| Formula | Space group | Method | Remark | Result | experiment |
|---|---|---|---|---|---|
| Cs₂Ag₂F₉ | I4/m, #87 | r2SCAN meta-GGA | - | largest site-resolved magnetic moment 0.41 μB; μ0M 0.04 T; energy of the lowest non-ferromagnetic order relative to the ferromagnetic state 0.0 meV per magnetic atom | - |
| Sr2Co2O5 | Pbam | r²SCAN+U | - | largest site-resolved magnetic moment 2.74 μB; μ0M 0.00 T; energy of the lowest non-ferromagnetic order relative to the ferromagnetic state -99 meV per magnetic atom | SrCoO2.5 (Ima2): ordered moment = 3.12 μB (for Co, give or take 0.13, the larger of two, on the octahedral site, at 10 K, by neutron diffraction, on a powder) |
| Ni₃UO₆ | R3̄, #148 | r²SCAN+rVV10 | - | largest site-resolved magnetic moment 1.59 μB; μ0M 0.21 T; energy of the lowest non-ferromagnetic order relative to the ferromagnetic state -13.9 meV per magnetic atom | - |
| HTB-FeF₃ | Cmcm, #63 | r²SCAN+U | - | largest site-resolved magnetic moment 4.10 μB; μ0M 0.00 T; energy of the lowest non-ferromagnetic order relative to the ferromagnetic state -109 meV per magnetic atom | FeF3 (Fd-3m): ordered moment = 3.32 μB (for Fe, by neutron scattering); FeF3 (R-3c): saturation magnetisation = 0.004 T (300 K, weak net moment of antiferromagnet) |
| MnNb₂S₄ | Pnnm, #58 | r²SCAN+rVV10 | - | largest site-resolved magnetic moment 4.10 μB; μ0M 0.00 T; energy of the lowest non-ferromagnetic order relative to the ferromagnetic state -77.4 meV per magnetic atom | - |
| LiNiPd2 | I4/mmm | r2SCAN meta-GGA | - | largest site-resolved magnetic moment 1.03 μB; μ0M 0.30 T; Fermi-level spin polarization magnitude 55 %; energy of the lowest non-ferromagnetic order relative to the ferromagnetic state 42 meV per magnetic atom | - |
| quadruple perovskite CaCu₃Fe₄O₁₂ | Im3̄, #204 | r2SCAN meta-GGA | - | largest site-resolved magnetic moment 3.14 μB; μ0M 0.80 T; Fermi-level spin polarization magnitude 70 %; energy of the lowest non-ferromagnetic order relative to the ferromagnetic state 51 meV per magnetic atom | - |
| Eu₃Cu₂P₃ | R3̄m, #166 | r2SCAN meta-GGA | - | largest site-resolved magnetic moment 6.72 μB; μ0M 1.39 T; Fermi-level spin polarization magnitude 96 %; energy of the lowest non-ferromagnetic order relative to the ferromagnetic state 9 meV per magnetic atom | - |
| Gd₂Mg₂CuAg₃ | Pn3̄m, #224 | DFT (PBE) | - | largest site-resolved magnetic moment 7.05 μB; μ0M 1.02 T; Fermi-level spin polarization magnitude 1 %; energy of the lowest non-ferromagnetic order relative to the ferromagnetic state 4 meV per magnetic atom | - |
| CuNi₂O₃ | Cmcm, #63 | r2SCAN meta-GGA | - | largest site-resolved magnetic moment 1.54 μB; μ0M 0.00 T; energy of the lowest non-ferromagnetic order relative to the ferromagnetic state -48 meV per magnetic atom | - |
| BaVO₃ | P4mm, #99 | r²SCAN+U | - | largest site-resolved magnetic moment 0.72 μB; μ0M 0.00 T; energy of the lowest non-ferromagnetic order relative to the ferromagnetic state -48.3 meV per magnetic atom | - |
| LiMgVF₇ | C2, #5 | r²SCAN+U | the magnetic order is undecided | largest site-resolved magnetic moment 0.78 μB; μ0M 0.10 T; energy of the lowest non-ferromagnetic order relative to the ferromagnetic state 0.0 meV per magnetic atom | - |